When h-BN [P63/mmc] (-1% biaxial strain in the (0001) plane) is calculated with rev-vdW-DF2, the lowest zone-center optical phonon frequency (negative if imaginary) is 34.26 cm^-1.
When WMoO6 [P4cc, #103] is calculated with HSE06@PBE, the theoretical band gap is 2.43 eV.
When rocksalt hafnium nitride is calculated with MS2, the elastic tensor component C44 is 120.1 GPa, the Poisson's ratio ν_H in the Hill approximation is 0.263, the longitudinal wave speed c_L in a polycrystal is 6.056 km s⁻¹, the v_t (polycrystal) is 3.434 km s⁻¹ and the θ_D from elastic constants is 505.7 K. In the lab, it shows a C44 of 150 GPa (295 K, neutron scattering), a Poisson's ratio of 0.25 (cubic) and a Debye temperature of 421 K (B1, calorimetric, computed per mole of metal atoms only, low-temperature specific heat).
We ran r2SCAN on CaMg2Fe2O5 [Cm, #8] and found that its magnetization M is 0.00 μB/atom.
When In2GaAl2P5 [R3m] is calculated with r2SCAN, the volume per atom is 22.5 Å^3/atom.
We ran LDA on tin monosulfide [P4/nmm, #129] and found that its lowest zone-center optical phonon frequency (negative if imaginary) is 66.82 cm^-1.
When GeSiO4 [P-421m] (-1.2% biaxial strain in the (100) plane) is calculated with PBEsol, the average electron effective mass is 0.35 m0.
We ran PBE on InAlGa2N3P [Pm, #6] (-2% biaxial strain in the (001) plane) and found that its volume per atom is 14.3 Å^3/atom.